Crystal, Symmetry, Theory, Result, experiment
AlSiAsS, "P3m1, #156", r2SCAN+rVV10, bulk modulus B 35 GPa, -
intermetallic Y₂AuZn₅, "Cmcm, #63", DFT-r2SCAN, DOS at the Fermi level 0.48 per eV per atom, -
vanadium sesquioxide, "C2/c, #15", DFT-HSE06, magnitude of the largest V magnetic moment within atomic spheres 1.48 μ_B, "ordered moment = 1.2 μB (for V, neutron diffraction)"
C₁₅H₁₃F, "Cc, #9", r2SCAN+rVV10, modulus of rigidity 4.0 GPa; Young's modulus E 10.8 GPa; lateral contraction ratio ν 0.34; crystal density 1.33 g cm⁻³; bulk modulus B 11.2 GPa; universal anisotropy index (5G_V/GR + KV/KR − 6) 1.2, -